First-principles data

MACE-MPA-0 (machine-learned potential) run on manganese gallium nitride (Mn3GaN) in Pm-3m, biaxially strained by +1% in the (001) plane finished: cell volume per atom = 11 Å³ per atom; vs experimental value: unstrained Mn3GaN (Pm-3m): volume 11.85 Å³/atom (diffraction)
GFN1-xTB (tight binding) run on niobium tungsten selenide (NbWSe4) in P-3m1 finished: DOS within ~0.4 eV of E_F = 0.547 states/eV per atom
HSEsol run on Cd2Zn3Se4Te in Imm2, +3% biaxial strain in the (001) plane, other dimensions held finished: computed energy gap = 1.1 eV
PBEsol run on ScInN2 in R-3m finished: lowest zone-center optical phonon frequency (negative if imaginary) = 133.1 cm^-1, ⟨ε_∞⟩ = 9.101, n_avg (long-wavelength limit, mean over directions) = 3.017, n_e − n_o = -0.090
PBEsol run on ErNi2Si2 in I4/mmm, -1.5% biaxial strain in the (100) plane finished: unit-cell parameter c = 9.381 Å, crystal density = 7.956 g/cm3, average nearest-neighbor distance ⟨d_NN⟩ = 2.401 Å, shortest center-to-vertex distance in the Ni coordination polyhedron = 2.251 Å, maximum distance from Ni to its first-shell neighbors = 2.278 Å, strain perpendicular to the (100) plane = 1.261 %; vs experimental value: unstrained ErNi2Si2 (I4/mmm): a = 3.943, c = 9.543 Å (295 K, diffraction)
PBEsol run on sodium vanadium nitride (Na3V6N11) in P4bm, P = 5 GPa finished: hole effective mass (harmonic mean over directions) = 1.493 m₀
LDA run on Co4Ni3Cu in Pmmm, -3% uniaxial strain along [010] finished: cell volume per atom = 10 Å³ per atom
HSE06@PBE run on LiNbO2 in P63/mmc, +1% biaxial strain in the (0001) plane finished: computed energy gap = 2.3 eV
HSE06 run on Sn6S5Se in Amm2, at 0.5 GPa finished: computed min. direct gap = 0.325 eV
Tersoff (force field) run on SiC in P3m1 finished: shear modulus (VRH average) = 190.5 GPa, VRH Young's modulus = 452.3 GPa, structural energy difference relative to the P63mc form = 0.00 meV/atom; vs experimental value: SiC (α, P63mc): shear modulus 177 GPa (ceramic, sintered), Young's modulus 450 GPa (pressureless-sintered dense commercial ceramic)
PBEsol run on palladium cobalt silicide (Pd4Co2Si3) in Amm2, AFM, alternating (010) planes finished: computed energy gap = 0.0 eV
PBEsol run on SnGeSeTe in P4/mmm (remark: without LO-TO splitting) finished: maximum zone-center phonon frequency (no LO-TO splitting) = 117 cm^-1
MACE-MPA-0 (machine-learned potential) run on Mg2BiSb3O12 in Cmm2 finished: cell volume per atom = 12 Å³ per atom
PBE run on Ta2Nb3C5 in R-3m, +1% biaxial strain in the (0001) plane finished: DOS within ~0.2 eV of E_F = 0.381 states/eV per atom, E_strain = 3.871 meV/atom, mean in-plane stress σ_∥ (positive = tensile) = 5.749 GPa
r2SCAN run on SnGe10Si in Pm, [001], [010] shear strain component = +2.25% finished: computed energy gap = 0.0 eV
PBEsol run on SnSi7C5Ge3 in Pm, +1.5% biaxial strain in the (010) plane finished: unit-cell parameter a = 6.223 Å, lattice constant b = 3.150 Å, unit-cell parameter c = 11.62 Å, crystal density = 4.412 g/cm3, average nearest-neighbor distance ⟨d_NN⟩ = 2.021 Å, shortest center-to-vertex distance in the Ge coordination polyhedron = 2.291 Å